Simulation summary

hybrid DFT (HSE06) gives YCuSe2 [P2/m] a computed band-gap energy of 1.64 eV. hybrid DFT (HSE06) gives Sn2TiPtS4Te4 [Cm] a computed band-gap energy of 0.00 eV. HISS predicts that the (001) surface of CrAu8Ag2 [P-1] (7.6 Å film) (remark: not the ground state) has a computed band-gap energy of 0.00 eV. hybrid DFT (HSE06) gives a (1 0 0) slab of Ir2Si [Pnma] (13.1 Å slab) a computed band-gap energy of 0.00 eV. hybrid DFT (HSE06) gives Ni3Pd3C2 [C2] a computed band-gap energy of 0.00 eV. hybrid DFT (HSE06) predicts that Al4Si [I4/m] has a computed band-gap energy of 0.00 eV. DFT-LDA predicts that RhGaSe3 [P21/m] has a computed band-gap energy of 0.60 eV. HSE06+D3 gives an atomically thin sheet of HfZr2S3Se3 [R3] (layer number N = 1) a computed band-gap energy of 1.49 eV. GW (G₀W₀@HSE06) gives Li2Sr2AsP [Pmc21] a computed band-gap energy of 2.18 eV. DFT-LDA predicts that the (010) surface of Ni6GaAl5 [Cmmm] (6.1 Å film) has a computed band-gap energy of 0.00 eV. DFT (PBEsol) predicts that a (1 1 0) slab of ScTiO [P4/nmm] (4.4 Å slab) has a computed band-gap energy of 0.00 eV. HISS gives the (100) surface of ZrHgS2 [C2/c] (15.5 Å film) a computed band-gap energy of 0.00 eV. DFT (r2SCAN) gives a (1 0 0) slab of GdFeO3-type BiMnO3 (11.2 Å slab) a computed band-gap energy of 0.35 eV. In the lab, bulk BiMnO3 (monoclinic distorted perovskite, C2/c) shows a band gap of 0.9 eV (powder, soft X-ray emission and absorption). hybrid DFT (HSE06) gives a (0001) slab of Ta2MoCo9 [P-3m1] (6.2 Å slab) a computed band-gap energy of 0.00 eV. HISS predicts that a (0 1 0) slab of SrO2 [C2/c] (3.8 Å slab) has a computed band-gap energy of 4.81 eV. mTASK predicts that the (110) surface of SrAg3Ga2 [C2/m] (8.2 Å film) has a computed band-gap energy of 0.00 eV.